Simulation summary

Formula; Symmetry; System; Method; Remark; Result; experimental value
tetragonal FeCoN2; P-4m2; -; DFT (PBEsol); without LO-TO splitting; highest zone-center phonon 683 cm⁻¹; -
monoclinic CrNb2P; C2; -; DFT (PBE); -; "lattice constant a 13.98 Å; lattice constant b 4.934 Å; lattice constant c 9.890 Å; β of the conventional cell 134.9 °"; -
ScAlO3; R32; -; rigid-ion Morse (force field); -; bulk modulus 237 GPa; ScAlO3 (orthorhombic perovskite, Pnma): bulk modulus 218 GPa (298 K)
hcp Pd; P63/mmc; -; DFT (PBE); without LO-TO splitting; highest zone-center phonon 206 cm⁻¹; -
orthorhombic Al8As7P; Pmm2; -; PET-OMat-S (machine-learned potential); -; "shear modulus (Hill average) 40.39 GPa; Young's modulus (Hill average) 101.4 GPa; Poisson's ratio (Hill average) 0.256; Vickers hardness (empirical estimate) 6.098 GPa; longitudinal speed of sound in a polycrystal 5.969 km/s; transverse speed of sound in a polycrystal 3.421 km/s"; -
tetragonal Pt4BC; I4/mmm; -; PET-OMat-S (machine-learned potential); without LO-TO splitting; highest zone-center phonon 272 cm⁻¹; -
monoclinic Bi4Te3SSe2; Pm; -2% uniaxial strain parallel to [001]; PBE+D3(BJ); -; "lattice constant a 7.382 Å; lattice constant b 4.280 Å; lattice constant c 9.853 Å; density 7.751 g/cm³; mean distance to the nearest neighbour 2.915 Å; shortest distance from Bi to its first shell of neighbours 2.736 Å"; -
monoclinic Si4Ge3Sn; Pm; biaxially strained by +0.75% in the (100) plane; DFT (PBE); -; "lattice constant a 6.616 Å; lattice constant b 4.044 Å; lattice constant c 7.035 Å; density 3.960 g/cm³; mean distance to the nearest neighbour 2.443 Å; shortest distance from Sn to its first shell of neighbours 2.593 Å"; -
MnHfO2Br2; Pmm2; +1.2% uniaxial strain along [010]; rev-vdW-DF2; -; magnetic moment 0.00 μB per atom; -
β-GaSe; P63/mmc; +1.6% biaxial strain in the (0001) plane, other dimensions held; PBE+D3(BJ); -; lowest optical phonon at the zone centre (negative if imaginary) 18.05 cm⁻¹; -
orthorhombic Cu2HOI; Pnma; -; DFT (PBEsol); -; volume 17.2 Å³ per atom; -
PbSb2O6; P-31m; +2.4% biaxial strain in the (10-10) plane; DFT (PBEsol); without LO-TO splitting; highest zone-center phonon 620 cm⁻¹; -
monoclinic Sn3TiS6Se2; Cm; -; DFT (PBEsol); -; formation energy -0.59 eV per atom; -
rhombohedral Ga2InSc2N5; R-3m; biaxially strained by +1.5% in the (0001) plane; DFT (PBE); -; strain normal to the (0001) plane -0.638 %; -
orthorhombic Ga2InP3; Cmc21; -; GFN1-xTB (tight binding); -; volume 23.4 Å³ per atom; -
rhombohedral TaZrC2; R-3m; -; CHGNet 0.3.0 (machine-learned potential); -; volume 12.1 Å³ per atom; -
LiAuO; Cmme; -; DFT (PBEsol); -; formation energy -0.94 eV per atom; -
monoclinic HfZrO4 (hafnium zirconate); Pc; -; WC; doubtful: it includes the strain energy of another functional's geometry; formation energy -3.55 eV per atom; -
rhombohedral In2MgGeO6; R3; -; DFT (PBEsol); -; volume 11.1 Å³ per atom; -
Fe4N; Pm-3m; -; SevenNet-l3i5 (machine-learned potential); -; volume 10.1 Å³ per atom; Fe4N (P-43m): volume 10.89 Å³/atom (diffraction)
zinc-blende SiGe; F-43m; +1.5% biaxial strain in the (001) plane, other dimensions held; GW (G₀W₀@PBE); -; computed band gap 0.92 eV; Si0.5Ge0.5 (alloy, amorphous): optical gap 1.45 eV (film, hydrogenated a-Si,Ge:H, about 50 at.% Ge, glow discharge, Tauc plot)
cubic perovskite calcium metastannate; Pm-3m; -; GW (G₀W₀@LDA); -; computed band gap 3.60 eV; CaSnO3 (Pnma): band gap 4.6 eV (powder, diffuse reflectance)
B2 AlIr; Pm-3m; under an applied pressure of 1.5 GPa; r2SCAN meta-GGA; -; "mean Fermi velocity 5.099 10⁵ m/s; melting point 2737 K"; AlIr (Pm-3m) at ambient pressure: melting point 2393 K (phase-diagram study by thermal analysis)
rhombohedral InF3 (indium trifluoride); R-3c; under an applied pressure of 4 GPa; r2SCAN meta-GGA; -; volume 13.1 Å³ per atom; InF3 (R-3c) at ambient pressure: volume 15.19 Å³/atom (diffraction)
Sc2AlGa3N6; Cm; -; PBE0+D3(BJ); -; computed smallest direct gap 3.818 eV; -
cubic PtFe7; Im-3m; -; EAM (force field); -; "shear modulus (Hill average) 87.79 GPa; Young's modulus (Hill average) 230.6 GPa; elastic constant C11 272.8 GPa; elastic constant C12 172.7 GPa; elastic constant C44 127.9 GPa; Poisson's ratio (Hill average) 0.314"; -
tetragonal Ag3Li; I4/mmm; biaxially strained by +1% in the (001) plane; DFT (PBEsol); -; volume 16.1 Å³ per atom; -
tetragonal lead(II) titanate; -; under an applied pressure of 16 GPa; r2SCAN meta-GGA; -; volume 11.5 Å³ per atom; PbTiO3 (P4mm) at ambient pressure: volume 12.68 Å³/atom (298 K, diffraction)
tetragonal Ni3Co3Fe2; P4mm; -; DFT (PBE); -; magnetic moment 1.48 μB per atom; -
hexagonal Cd3B2Sn3C2; P-6m2; -; PET-OMAD-S (machine-learned potential); without LO-TO splitting; highest zone-center phonon 555 cm⁻¹; -
L12 Ag3Au; Pm-3m; -; r2SCAN meta-GGA; -; "density of states within about 0.2 eV of the Fermi level 0.257 states/eV per atom; shear modulus (Hill average) 30.23 GPa; Young's modulus (Hill average) 83.39 GPa; elastic constant C11 138.2 GPa; elastic constant C12 104.0 GPa; elastic constant C44 44.28 GPa"; -
LiF (lithium fluoride); -; +0.5% uniaxial strain parallel to [001]; DFT (PBE); -; volume 8.4 Å³ per atom; unstrained LiF (Fm-3m): volume 8.17 Å³/atom (diffraction)